With r²SCAN, we obtain for Li₂PtH₆ in Fm3̄m (+2.4% biaxial strain in the (001) plane) a V/N of 9 Å³/atom.
Calculations on NaSe in Cmce with r²SCAN (remark: doubtful: it relaxed to a cell whose proportions differ from the given one's by over 8%) yield a V/N of 25 Å³/atom.
With LDA, we obtain for AgZn₂GaS₄ in I4̄2m a V/N of 19 Å³/atom.
Calculations on ScOBr in Imma with rVV10 yield a V/N of 21 Å³/atom. In experiments on ScOBr (Pmmn), the volume is 20.36 Å³/atom (293 K, diffraction).